First-principles data

We ran DFT-PBEsol on ordered Mg0.4Cd0.6S0.2Se0.8 (#44) (remark: without LO-TO splitting) and found that its highest zone-center phonon frequency is 303 cm⁻¹.
We ran rVV10 on C10H10Fe (#14) (at 3 GPa) (remark: without LO-TO splitting) and found that its highest zone-center phonon frequency is 3207 cm⁻¹. In the lab, C10H10Fe (P21/c) at ambient pressure shows a highest zone-centre phonon of 3105 cm⁻¹ (powder, 295 K, FTIR in KBr pellet).
When TlUF6 (#148) is calculated with SevenNet-0 (machine-learned potential) (remark: without LO-TO splitting), the highest zone-center phonon frequency is 551 cm⁻¹.
We ran HSE06+D3(BJ) on C10H16N2O3Se4 (#15) (on the lattice of C10H16N2O3S4) (remark: without LO-TO splitting) and found that its highest zone-center phonon frequency is 3349 cm⁻¹.
When CaZn5O6 (#156) is calculated with MACE-MPA-0 (machine-learned potential) (remark: without LO-TO splitting), the highest zone-center phonon frequency is 548 cm⁻¹.
When Co2Cu4Al (#12) is calculated with EAM (force field) (remark: doubtful: it relaxed to a cell whose proportions differ from the given one's by over 8%; without LO-TO splitting), the highest zone-center phonon frequency is 300 cm⁻¹.
When ordered ZnS0.5Se0.25Te0.25 (#6) is calculated with Stillinger-Weber (force field) (remark: without LO-TO splitting), the highest zone-center phonon frequency is 431 cm⁻¹.
When LiSc4Co2 (#166) is calculated with PET-OMat-S (machine-learned potential) (remark: without LO-TO splitting), the highest zone-center phonon frequency is 418 cm⁻¹.